crystal	symmetry	case	theory	remark	result	observed
InScB2S6	R-3	-	PBEsol	-	E_form -0.77 eV/atom	-
InSbS3	C2/m	-	r2SCAN+D3(BJ)	-	volume per atom 23.1 Å3/atom	-
Cu2Al3	P-3m1	+1.6% biaxial strain in the (0001) plane	PBE	-	volume per atom 15.4 Å3/atom	-
ordered PbS0.5Se0.5	-	nanosheet	PBEsol	doubtful	ionisation energy 4.40 eV	-
AuBiCl4	Cmmm	at 1.5 GPa	revPBE+D3(BJ)	-	volume per atom 27.1 Å3/atom	-
ordered PdNiGe0.5Si1.5	Pm	-	PBE	-	E_form -0.46 eV/atom	-
brownmillerite barium indate	-	-1.5% uniaxial strain along [100]	PBEsol	-	strain-induced change in total energy 1.085 meV atom⁻¹; uniaxial stress (tension positive) -1.305 GPa	-
ordered Ge1.5Si1.5N4	Pm	-	PET-MAD-S 1.6 (machine-learned potential)	-	E_form -0.74 eV/atom	-
4H-silicon carbide	-	-	r²SCAN	-	length of lattice vector a 3.077 Å; lattice parameter c 10.07 Å; mass density 3.225 g/cm3; nearest-neighbor distance averaged over all atoms 1.884 Å	a = 3.081, c = 10.085 Å (4H), density 3.22 g/cm³ (4H, 298 K, from lattice parameters)
GaAlNP	P3m1	-3% biaxial strain in the (0001) plane, other dimensions held	PET-OMat-S+D3(BJ) (machine-learned potential)	-	lowest Γ-point phonon frequency excluding acoustic modes (imaginary reported as negative) 57.41 cm^-1	-
Ba2TiNbO6	P4/mmm	-1% biaxial strain in the (001) plane	PBE	doubtful	distance from niobium to the closest atom in its first coordination shell 2.018 Å; maximum first-shell bond length around niobium 2.047 Å	-
Li4TaBiV2O12	R3	+2.4% biaxial strain in the (0001) plane, other dimensions held	optB88-vdW	-	calculated band gap Eg 1.42 eV	-
CaLaCo2O6	Fm-3m	-	PBE	-	calculated band gap Eg 0.00 eV	-
cuprite copper(I) oxide	-	-	GW (G0W0 from PBEsol)	-	calculated smallest direct gap 1.274 eV	band gap 2.2 eV (direct)
ordered Ni3Ge0.5Si0.5	P4/mmm	+2% biaxial strain in the (001) plane, other dimensions held	PBEsol	doubtful: the average over energy may be far from the value at the Fermi level itself, and can even change the other way	electronic density of states near the Fermi level (within about 0.2 eV) 0.480 states/eV per atom	-
CdGa2S4 (cadmium thiogallate)	Fd-3m	+2.4% uniaxial strain along [001], other dimensions held	mBJ	-	electron band mass 0.33 mₑ	unstrained CdGa2S4 (I-4): electron mass 0.21 m_e (single crystal, along c, 10 K, analysis of measured exciton spectra)
Fe2PtNi	Pmmm	+3% biaxial strain in the (001) plane	EAM (force field)	-	volume per atom 12.2 Å3/atom	-
RuNi2Sn	Fm-3m	-	SCAN	-	E_form 0.14 eV/atom	-
Ta2NbN3	P3	-	PW91	-	electronic density of states near the Fermi level (within about 0.4 eV) 0.124 states/eV per atom	-
DyY	Pm-3m	-	LDA	not the ground state	net spin moment 2.44 Bohr magnetons per atom	-
ordered Cd0.5Hg0.5Se	P-4m2	-	PBE0	-	calculated band gap Eg 1.03 eV	-
HfTi2C3	C2/m	+2% uniaxial strain along [100], other dimensions held	PBE	-	strain-induced change in total energy 5.539 meV atom⁻¹; uniaxial stress (tension positive) 8.947 GPa	-
siderite (ferrous carbonate)	-	-	r2SCAN+rVV10	not the ground state	net spin moment 0.00 Bohr magnetons per atom	-
Bi2RuVO6	P4/mmm	-	optB88-vdW	-	net spin moment 0.06 Bohr magnetons per atom	-